| Crystal | Symmetry | experiment | Method | Remark | Calculated E_gap [eV] |
|---|---|---|---|---|---|
| ordered K0.5Na0.5Br | R-3m, no. 166 | - | DD-r2SCANH with spin-orbit coupling | - | 7.28 |
| RuPSe | P21/c, no. 14 | - | DFT-r2SCAN | - | 0.33 |
| RbNbBr8 | I-4m2 | - | HSEsol | - | 2.53 |
| Cr3Si | Pm-3n, no. 223 | band gap = 0 eV (A15, metallic, no gap) | DFT-PBE | - | 0.00 |
| LiScS2 | Pm, no. 6 | - | DFT-HSE06 | - | 2.08 |
| PtBrCl | Cm, no. 8 | - | HSE06+D3 | - | 2.27 |
| KBaMnFeS4 | C2, no. 5 | - | DFT-r2SCAN | - | 1.07 |
| NaMgSb | P63/mmc, no. 194 | - | HSEsol | - | 0.36 |
| SrF2 | P4/nmm | - | PBE0 | - | 9.50 |
| IrSiTe3 | R-3, no. 148 | - | DFT-HSE06 | - | 1.20 |
| Y2Ir5B4 | P4/mmm | - | DFT-r2SCAN | - | 0.00 |
| Cu3(AsO4)2 | P-1, no. 2 | - | DFT-r2SCAN | - | 1.43 |
| Hf(TeO3)2 | P21/c, no. 14 | - | DFT-PBE | - | 3.86 |
| Sr2HgF6 | P-62m | - | DFT-HSE06 | - | 5.30 |
| Ho2HgO4 | C2/m, no. 12 | - | DFT-r2SCAN | 4f levels left out | 2.72 |
| AlHF2 | Ima2 | - | DFT-PBE | - | 4.95 |
| PbHfO3 | R3c | PbHfO3 (perovskite, Pbam): band gap = 3.4 eV (optical measurement) | DD-RSH-CAM with spin-orbit coupling | - | 4.33 |
| TiBeB | Cmcm, no. 63 | - | DFT-PBE | - | 0.00 |
| Rb2MnTe2 | Ibam | - | DFT-r2SCAN | - | 2.64 |
| TlFe4Te5 | C2/m, no. 12 | - | DFT-r2SCAN | - | 0.69 |
| RbPbBr3 | Pnma, no. 62 | - | DFT-HSE06 | - | 3.65 |
| CdIBr | R3m, no. 160 | - | DFT-HSE06 | - | 3.18 |
| KTlSeO3 | P63, no. 173 | - | DFT-r2SCAN | - | 2.66 |
| Li8Sb2O8(O2) | P-1, no. 2 | - | DFT-HSE06 | - | 4.30 |
| Tl3TaS4 | I-43m, no. 217 | optical gap = 2.6 eV (optical transmittance edge) | DFT-HSE06 | - | 3.27 |
| 3R-Ta2CS2 | R-3m | - | DFT-HSE06 | - | 0.00 |
| MgAsN | Pnma, no. 62 | - | DFT-HSE06 | - | 1.64 |
| U3AsP3 | R3c, no. 161 | - | DFT-r2SCAN | - | 0.00 |
| Ba5Ta4S15 | C2/c | - | HSEsol | - | 1.49 |
| Cu2MgS2 | P-3m1, no. 164 | - | r2SCAN+rVV10 | - | 1.39 |
| Zn2NCl | R-3m, no. 166 | Zn2NCl (Pna21): band gap = 3.21 eV | DFT-HSE06 | - | 1.65 |
| PaIrAl | P-62m, no. 189 | - | DFT-r2SCAN | - | 0.00 |